| compound | space group | experimental value | functional | result |
|---|---|---|---|---|
| dilithium cuprate (Li₂CuO₂) | C2/m | Li2CuO2 (Immm): density = 3.68 g/cm³ (single crystal, X-ray diffraction) | DFT (LDA) | D_calc 3.929 g/cc; average nearest-neighbour interatomic distance 1.865 Å; lattice parameter a 4.701 Å; cell length b 8.535 Å; c-axis length 4.720 Å; conventional unit cell angle β 102.4 ° |
| SrAlSiH | P3m1 | a = 4.214, c = 4.952 Å (powder) | rVV10 | D_calc 3.087 g/cc; average nearest-neighbour interatomic distance 2.123 Å; lattice parameter a 4.228 Å; c-axis length 4.994 Å; Sr-site bond length averaged over the 3 nearest neighbours 2.500 Å |
| wurtzite BP | P63mc | BP (F-43m): density = 2.971 g/cm³ | DFT-PBEsol | D_calc 3.000 g/cc; average nearest-neighbour interatomic distance 1.953 Å; lattice parameter a 3.181 Å; c-axis length 5.277 Å; shortest B–X distance (X any atom) 1.953 Å |
| Sc₄Se₃Te₃ | C2 | - | DFT-PBEsol | D_calc 5.253 g/cc; average nearest-neighbour interatomic distance 2.719 Å; lattice parameter a 11.52 Å; cell length b 6.762 Å; c-axis length 6.953 Å; conventional unit cell angle β 111.0 ° |